NiPdSi2 in Pmn21, on the lattice of PtPdSi2 | DFT-PBE | DOS near E_F (about ±0.2 eV) 0.337 states/eV per atom
HgZnBiCl in P3m1 | PET-OMat-S (machine-learned potential) | formation enthalpy -0.26 eV atom⁻¹
BiGaO2Te in I4mm | DFT-PBE | formation enthalpy -0.81 eV atom⁻¹
HfZrTiO6 in Imm2 | DFT-PBE | volume per atom 10.6 Å3/atom
LiCrS2 in C2/m | MACE-MPA-0 (machine-learned potential) | volume per atom 16.0 Å3/atom; vs measured: LiCrS2 (P-3m1): volume = 15.57 Å³/atom (diffraction)
Ga3AsSb2 in Imm2, +1% uniaxial strain along [010], other dimensions held | PET-OMAD-S (machine-learned potential) | energy relative to the unstrained structure 0.836 meV/atom | longitudinal stress in uniaxial tension (+) or compression (−) 1.006 GPa
BiSbS2I2 in Pmn21 | DFT (LDA) (remark: without LO-TO splitting) | highest-frequency Γ mode without LO–TO splitting 302 cm^-1
Na3ScCl6 in P21/c, -2.4% biaxial strain in the (001) plane | DFT-PBE | energy relative to the unstrained structure 3.891 meV/atom | avg. in-plane stress (+ = tension) -1.072 GPa
PtGeSSe in P4mm | MACE-MPA-0 (machine-learned potential) | formation enthalpy -0.04 eV atom⁻¹
magnesium oxide (MgO) in R-3m, +1.5% biaxial strain in the (0001) plane, other dimensions held | DFT-PBEsol (remark: doubtful) | harmonic average of the effective mass of holes over crystal directions 1.270 m₀
Cs2Au2Br5Cl in Fmm2, -3% biaxial strain in the (001) plane | DFT-PBE | volume per atom 35.1 Å3/atom
CaCdMg10 in P6/mmm | PET-OMAD-S (machine-learned potential) (remark: without LO-TO splitting) | highest-frequency Γ mode without LO–TO splitting 354 cm^-1